revPBE run on cubic CaTiO3 finished: volume per atom = 11.9 Å³ per atom [observed: CaTiO3 (Pnma): volume = 11.18 Å³/atom (diffraction)]
DFT-PBE run on BiFeO3 (R3c, no. 161), in the ferromagnetic phase finished: electronic density of states near the Fermi level (within about 0.2 eV) = 0.609 states/eV per atom, spin polarization around the Fermi energy = -58.92 %, maximum site-projected spin moment = 2.851 μ_B [observed: BiFeO3 (perovskite, R3c): ordered moment = 3.7 μB (for Fe, neutron diffraction)]
DFT-PBEsol run on AgCu5Al2 (R-3m) finished: volume per atom = 12.8 Å³ per atom
DFT-PBE run on LuPtBi (P-43m) (remark: doubtful) finished: electronic density of states near the Fermi level (within about 0.4 eV) = 0.556 states/eV per atom
PBE+U run on Li3Mn4FeO8 (P-1) finished: calculated k-mesh bandgap (can be wider than the actual bandgap, values under 0.1 eV given as 0) = 0.00 eV
DFT-PBE run on TiV2Ni3 (P-3) finished: net magnetic moment μ = 0.00 μB per atom
Tersoff (force field) run on GeSi3 (P3m1), +1.2% biaxial strain in the (0001) plane finished: volume per atom = 21.0 Å³ per atom
DFT-PBEsol run on HfZrTi2O8 (Cm, no. 8) finished: softest optical mode frequency at q = 0 (negative if unstable) = 94.37 cm⁻¹, orientationally averaged electronic relative permittivity ε_r,∞ = 4.891, static refractive index n(0) averaged over directions = 2.212
GFN1-xTB (tight binding) run on zinc-blende InP (F-43m), -2.25% uniaxial strain along [110] finished: volume per atom = 26.4 Å³ per atom [observed: unstrained InP (F-43m): volume = 25.41 Å³/atom (diffraction)]
DFT-r2SCAN run on ZrTi6PtSi8 (Pm), at 7.5 GPa finished: volume per atom = 14.5 Å³ per atom
PBE+D3 run on α-NaAlO2, -2.4% biaxial strain parallel to (0001) finished: calculated E_gap = 5.25 eV
DFT-PBE run on RuPdZn2 (Pmm2, no. 25), +0.5% biaxial strain parallel to (010) finished: electronic density of states near the Fermi level (within about 0.2 eV) = 0.719 states/eV per atom, Fermi velocity averaged over the Fermi surface = 3.607 10⁵ m/s
DFT-PBEsol run on TaNbCSi (R3m) finished: volume per atom = 13.9 Å³ per atom
rigid-ion Morse (force field) run on MgZn2O3 (P63mc, no. 186), +2% biaxial strain parallel to (10-10) finished: volume per atom = 11.9 Å³ per atom
GW (G₀W₀@PBE) run on MgO (F-43m) finished: calculated E_gap = 5.56 eV [observed: MgO (rock-salt, Fm-3m): band gap = 8.0 eV (approximate value)]
DFT-PBEsol run on CuCd4As3 (P-6m2, no. 187), under 1 GPa pressure finished: electronic density of states near the Fermi level (within about 0.2 eV) = 0.333 states/eV per atom
DFT-PBEsol run on BaHfO2S (P4/mmm) finished: density ρ = 7.112 g cm⁻³, average distance from each atom to its closest neighbor = 2.358 Å, lattice constant a = 4.204 Å, lattice parameter c = 5.018 Å, mean distance d_avg of the 4 nearest atoms from the Hf site = 2.102 Å
PBEsol+D3(BJ) run on ordered In0.75Ga0.25N (Pm, no. 6), -1% biaxial strain parallel to (001) finished: strain energy = 2.062 meV/atom, mean in-plane stress (negative in compression) = -2.318 GPa
DFT (LDA) run on Nb2CuAl (Pmmm, no. 47) finished: electronic density of states near the Fermi level (within about 0.2 eV) = 0.664 states/eV per atom
DFT-PBEsol run on ScNbO4 (Cmmm, no. 65) finished: volume per atom = 11.8 Å³ per atom
optB86b-vdW run on B1 ZrN finished: electronic density of states near the Fermi level (within about 0.2 eV) = 0.329 states/eV per atom, Fermi velocity averaged over the Fermi surface = 10.25 10⁵ m/s
rSCAN run on α-HScO2 (Pnma, no. 62) finished: volume per atom = 9.8 Å³ per atom
SevenNet-l3i5 (machine-learned potential) run on Ba2RuTaO6 (P4/mmm, no. 123) finished: polycrystalline shear modulus in the Voigt-Reuss-Hill approximation = 75.32 GPa, Young's modulus (Voigt–Reuss–Hill average) = 195.5 GPa, elastic constant C11 = 291.9 GPa, elastic constant C12 = 114.7 GPa, elastic constant C13 = 107.0 GPa, elastic constant C33 = 222.2 GPa
DFT (LDA) run on HfGeSi (F222) finished: electronic density of states near the Fermi level (within about 0.2 eV) = 0.319 states/eV per atom
Stillinger-Weber (force field) run on CdHgSSe (R3m, no. 160), under 2 GPa pressure (remark: without LO-TO splitting) finished: highest optical phonon frequency at Γ = 367 cm⁻¹
PET-OMAD-S (machine-learned potential) run on Pd2InP (Pmn21, no. 31) finished: softest optical mode frequency at q = 0 (negative if unstable) = 75.76 cm⁻¹
DFT-r2SCAN run on ordered CdS0.75Te0.25 (P3m1, no. 156), -3.6% biaxial strain parallel to (0001) finished: volume per atom = 26.6 Å³ per atom
DFT-r2SCAN run on YGa2N3 (P21/m, no. 11) finished: density ρ = 5.756 g cm⁻³, average distance from each atom to its closest neighbor = 1.979 Å, lattice constant a = 5.710 Å, unit-cell parameter b = 3.170 Å, lattice parameter c = 8.616 Å, conventional unit cell angle β = 90.03 deg
DFT-PBE run on Ba2BiTaS6 (Fm-3m, no. 225) finished: directionally averaged hole effective mass (harmonic mean) = 0.632 m0
DFT-PBE run on hexagonal Y2O3 (P-3m1, no. 164), +1% biaxial strain parallel to (0001) finished: lattice strain Δd/d_0 of the (0001) planes = -1.073 %
SevenNet-l3i5 (machine-learned potential) run on PbSnO2S (Amm2, no. 38) finished: enthalpy of formation = -0.86 eV/atom
mBJ run on InGaO3 (Cm, no. 8) finished: calculated E_gap = 3.47 eV [observed: InGaO3 (β-Ga2O3 type, C2/m): band gap = 3.3 eV (approximate)]